compound	space group	functional	average volume per atom [Å^3/atom]	experiment
ordered NaTa0.5Nb0.5O3	R3	MACE-MPA-0 (machine-learned potential)	12.4	-
bcc elemental iron	-	EAM (force field)	11.8	volume 11.64 Å³/atom (10 K, diffraction)
ordered Sc0.5In0.5N	P4/mmm	PET-MAD-S 1.6 (machine-learned potential)	12.0	-
yavapaiite-type BaMoP2O8	-	PW91	14.5	volume 14.06 Å³/atom (diffraction)